How well do first-principles methods describe NaVO3 (Pnma)?

### Density
| source | value | notes |
|---|---|---|
| DFT (PBE) | 2.65 g/cm³ | calculated |
| r2SCAN meta-GGA | 2.78 g/cm³ | calculated |
| lab | 2.92 g/cm³ | β, metamunirite, calculated from unit cell, X-ray |
| lab | 2.877 g/cm³ | β, metamunirite, synthetic, specific gravity |

### Volume
| source | value | notes |
|---|---|---|
| DFT (PBE) | 14.72 Å³/atom | calculated |
| r2SCAN meta-GGA | 14.56 Å³/atom | calculated |
| lab | 13.85 Å³/atom | diffraction |